Computed values

- ReNb₂WSe₈ in P6̄m2, no. 187: rev-vdW-DF2 E_form -0.60 eV per atom
- PtPd3P in C2/m, +2% biaxial strain in the (001) plane, other dimensions held: DFT (r2SCAN) D(E) averaged from about 0.2 eV below to about 0.2 eV above EF 0.422 states/eV per atom, total energy per atom referenced to zero strain 15.48 meV per atom, mean in-plane stress σ∥ (positive = tensile) 7.551 GPa
- AlB2-type VB₂, under biaxial strain of -0.8% in the (0001) plane: PET-OMat-S (machine-learned potential) average volume per atom 7.8 Å³/atom; vs measured: unstrained VB2 (P6/mmm): volume = 7.93 Å³/atom (295 K, diffraction)
- Mg4CuGa in I422: r2SCAN-L D(E) averaged from about 0.2 eV below to about 0.2 eV above EF 0.367 states/eV per atom
- Ba2BiTaO6 in Pmm2, -2% uniaxial strain along [010]: DFT-PBEsol (remark: doubtful) hole eff. mass (directional harmonic avg.) 1.086 m0
- Mn₃STe₂ in P3m1, no. 156: DFT (r2SCAN) calculated band gap 0.00 eV
- Ti₅Zn₃ in Cmmm, no. 65: PET-OMAD-S (machine-learned potential) lowest optical phonon frequency at Γ (imaginary shown as negative) 78.66 cm-1
- BaTi₂AlO₆ in Cm, no. 8: AM05 D(E) averaged from about 0.2 eV below to about 0.2 eV above EF 0.319 states/eV per atom, spin polarisation in the vicinity of the Fermi level 73.38 %, largest atomic spin magnetic moment 0.618 μ_B
- Y₃PbC in Pm3̄m, no. 221, under biaxial strain of +0.8% in the (110) plane: TM D(E) averaged from about 0.2 eV below to about 0.2 eV above EF 0.476 states/eV per atom, total energy per atom referenced to zero strain 1.659 meV per atom, mean in-plane stress σ∥ (positive = tensile) 1.473 GPa
- YbIn₂O₄ in C2/m, no. 12, under +4.5% shear between [0001] and [11̄00]: mBJ (remark: 4f levels left out) calculated minimum direct energy gap 2.068 eV
- CsBe₄As₃ in P4/mmm, no. 123: mBEEF average volume per atom 19.0 Å³/atom
- RhSbTe in Pmn21: MACE-MPA-0 (machine-learned potential) average volume per atom 23.5 Å³/atom